First-principles data

RbSrPaO4 (#107); r²SCAN; formation enthalpy -3.18 eV/atom
KAgF4 (I4/mcm); r²SCAN; ρ_calc 3.75 g/cc; decomposition energy ΔE_d (compound minus competing phases) -75 meV per atom; atomization energy per atom 3.13 eV/atom; vs experimental value: density 3.81 g/cm³ (KBrF4 type, powder, X-ray density)
CaCoRh2B2 (Cmmm); r²SCAN; cell volume per atom 12.2 Å^3/atom
Li2Sr (#194); r²SCAN; ρ_calc 1.71 g/cc; decomposition energy ΔE_d (compound minus competing phases) -1 meV per atom; atomization energy per atom 1.66 eV/atom; electronic density of states at the Fermi level N(E_F) 0.64 per eV per atom
KZnSb (#194); GGA-PBE; cell volume per atom 32.4 Å^3/atom; vs experimental value: volume 31.24 Å³/atom (diffraction)
CsInSn2Te6 (#1); HSEsol; cell volume per atom 40.2 Å^3/atom
SrZrO3 (strontium zirconate) (#62); r²SCAN; ρ_calc 5.42 g/cc; decomposition energy ΔE_d (compound minus competing phases) -38 meV per atom; atomization energy per atom 6.79 eV/atom; vs experimental value: density 5.48 g/cm³
Y2Cd6O9 (#162); r²SCAN; ρ_calc 6.99 g/cc; decomposition energy ΔE_d (compound minus competing phases) 73 meV per atom; atomization energy per atom 4.32 eV/atom
MgAl2Se4 (R-3m); HSE06; total magnetic moment per atom 0.00 μB/atom
NaTiO2 (I41/amd); r²SCAN; total magnetic moment per atom 0.00 μB/atom
KNbMnH6 (#15); r²SCAN; total magnetic moment per atom 0.00 μB/atom
RbFeBr3 (Ibam); r²SCAN; largest atom-resolved magnetic moment 3.47 μ_B; magnetization 0.00 T; magnetic energy difference ΔE = E_other − E_FM (lowest-energy other order) -95.2 meV per magnetic atom; vs experimental value: RbFeBr3 (P63cm): ordered moment 2.7 μB (powder, for Fe, 1.7 K, collinear model, one-third of Fe moments zero, neutron diffraction)
Ag2HgSiPo4 (#82); r²SCAN+rVV10; ρ_calc 7.76 g/cc; decomposition energy ΔE_d (compound minus competing phases) 114 meV per atom; atomization energy per atom 2.62 eV/atom; electronic density of states at the Fermi level N(E_F) 0.01 per eV per atom
CsHSe (#160); r²SCAN+rVV10; cell volume per atom 32.0 Å^3/atom
CuNiO2 (P3121); r²SCAN; ρ_calc 6.84 g/cc; decomposition energy ΔE_d (compound minus competing phases) 47 meV per atom; atomization energy per atom 4.47 eV/atom
TmRu3Si2 (#191); r²SCAN; cell volume per atom 15.8 Å^3/atom
Ti3Cr3SbAs2 (P-62m); r²SCAN; formation enthalpy -0.46 eV/atom
Na2SnO3 (C2/c); r²SCAN+rVV10; ρ_calc 4.96 g/cc; decomposition energy ΔE_d (compound minus competing phases) -118 meV per atom; atomization energy per atom 4.36 eV/atom
Zn2PI (#122); HSEsol; formation enthalpy -0.44 eV/atom
Mg3BeSe4 (#215); r²SCAN+rVV10; formation enthalpy -1.28 eV/atom
Sr2Ru3RhSi4 (P-4m2); r²SCAN; formation enthalpy -0.80 eV/atom
CsRbTe (#216); r²SCAN; formation enthalpy -1.21 eV/atom
K3Fe2Br2Cl7 (#12); r²SCAN+U+rVV10; total magnetic moment per atom 0.00 μB/atom
NaTl2LuF6 (#12), gap: HSE06, wavelength: 589, thickness: 500; r²SCAN with independent particles and HSE06's gap; electronic contribution to the relative permittivity at the independent-particle level 2.93